Benchmark for alpha-SbBr3

Density
- calculated, r²SCAN+D3: 4.38 g/cm³
- calculated, r²SCAN+rVV10: 4.48 g/cm³
- lab: 4.36 g/cm³ (alpha, calculated from X-ray cell)

Volume
- calculated, r²SCAN+D3: 34.25 Å³/atom
- calculated, r²SCAN+rVV10: 33.48 Å³/atom
- lab: 34.39 Å³/atom (diffraction)

Formation energy
- calculated, r²SCAN+rVV10: -0.661 eV/atom
- calculated, r²SCAN+D3: -0.666 eV/atom
- lab: -260 kJ/mol, or -0.674 eV/atom (formation enthalpy, 298 K)